Simulation summary

Calculations on zinc-blende cadmium sulfide in #216 with HSE06@PBE yield a theoretical minimum vertical band gap of 2.026 eV. In the lab, it shows a band gap of 2.4 eV (sphalerite).

Calculations on a (100)-oriented tetragonal ordered Zr₀.₅Hf₀.₅Se₂ surface in #119 (7.9-Å-thick slab) with DFT-HSE06 yield a theoretical minimum vertical band gap of 1.433 eV.

With DFT-PBE, we obtain for a (112̄0)-oriented rhombohedral ordered Sc₀.₅Al₀.₅N surface in #166 (7.6-Å-thick slab) a theoretical minimum vertical band gap of 0.503 eV.

With PBE0@PBE, we obtain for Ag4BrClI2 in I4mm a theoretical minimum vertical band gap of 2.813 eV.

Calculations on a (010)-oriented monoclinic ordered CdS₀.₂₅Se₀.₇₅ surface in #8 (6.4-Å-thick slab) with DFT-PBEsol yield a theoretical minimum vertical band gap of 1.817 eV.

Calculations on delafossite CuGaO2 in R-3m with optB88-vdW yield a theoretical minimum vertical band gap of 1.902 eV. As measured, CuGaO2 (Pna21) has a band gap of 1.47 eV (powder, diffuse reflectance absorption edge).

With DFT-r2SCAN, we obtain for hexagonal PbCdSSe in #186 a theoretical minimum vertical band gap of 1.669 eV.

With DFT-PBEsol, we obtain for a (001)-oriented cubic ZrOSe surface in #198 (8.7-Å-thick slab) a theoretical minimum vertical band gap of 1.762 eV.